Computed values

When trigonal As2 Cs3 Na2 Rb1 (space group P3m1) is calculated with r²SCAN+rVV10, the volume is 38.1 A^3/atom. When RhPd5In2 (space group Pbam) is calculated with DFT (r2SCAN), the volume is 15.8 A^3/atom. When triclinic K2 Nb1 O15 Si6 (space group P-1) is calculated with DFT (r2SCAN), the volume is 13.7 A^3/atom. When Tl2BiU3O12 (space group R-3m) is calculated with DFT (r2SCAN), the volume is 20.0 A^3/atom. When orthorhombic Cr2 Ir5 V1 (space group Immm) is calculated with DFT (r2SCAN), the volume is 13.7 A^3/atom. When tetragonal Cl1 P1 Zn2 (space group I-42d) is calculated with DFT (r2SCAN), the volume is 21.9 A^3/atom. When tetragonal In1 Sr5 Zn2 (space group I4/mcm) is calculated with DFT (r2SCAN), the volume is 37.0 A^3/atom. We ran r²SCAN+rVV10 on CsPBr3 (space group P-1) and found that its volume is 34.9 A^3/atom. When rhombohedral Bi3 Hf1 Ti3 (space group R-3) is calculated with DFT (r2SCAN), the volume is 24.2 A^3/atom. When triclinic C11H10AuCl4N (space group P-1) is calculated with r²SCAN+rVV10, the volume is 12.1 A^3/atom. When orthorhombic AgVO3·H2O (space group Pnma) is calculated with r²SCAN+rVV10, the volume is 11.7 A^3/atom. In experiments on AgVO3·H2O (Pnma), the volume is 12.87 Å³/atom (diffraction). We ran r²SCAN+rVV10 on Ca2Pb3SnTe6 (space group C2/m) and found that its volume is 33.2 A^3/atom. When monoclinic Br6 Na1 Rb2 Ti1 (space group C2/m) is calculated with r²SCAN+U+rVV10, the volume is 31.1 A^3/atom. When CsPbFe2Cl8 (space group P-1) is calculated with r²SCAN+U+rVV10, the volume is 30.9 A^3/atom. When hexagonal Ag1 Pb1 Tb1 (space group P63mc) is calculated with DFT (r2SCAN), the volume is 24.8 A^3/atom. We ran DFT (r2SCAN) on triclinic Ge2 O5 Sr1 (space group P-1) and found that its volume is 12.0 A^3/atom. When tetragonal Bi4 F13 Tl1 (space group I-4) is calculated with DFT (r2SCAN), the volume is 14.9 A^3/atom. When monoclinic Ru2 Sc5 (space group C2/c) is calculated with DFT (r2SCAN), the volume is 20.8 A^3/atom. We ran DFT (r2SCAN) on hexagonal Ga1 Rh1 V1 (space group P63/mmc) and found that its volume is 13.8 A^3/atom. When hexagonal Ge1 Hf2 Mn3 (space group P63/mmc) is calculated with DFT (r2SCAN), the volume is 16.1 A^3/atom. When monoclinic Fe2 Ni5 (space group C2/c) is calculated with DFT (r2SCAN), the volume is 10.9 A^3/atom. When orthorhombic Al9 Ca2 Rh3 (space group Cmcm) is calculated with DFT (r2SCAN), the volume is 16.9 A^3/atom. We ran DFT (r2SCAN) on orthorhombic Al4 Ca1 Pd2 Sc1 (space group Amm2) and found that its volume is 18.3 A^3/atom. We ran r²SCAN+U on orthorhombic Fe1 Mg3 O4 (space group Fmmm) and found that its volume is 9.6 A^3/atom.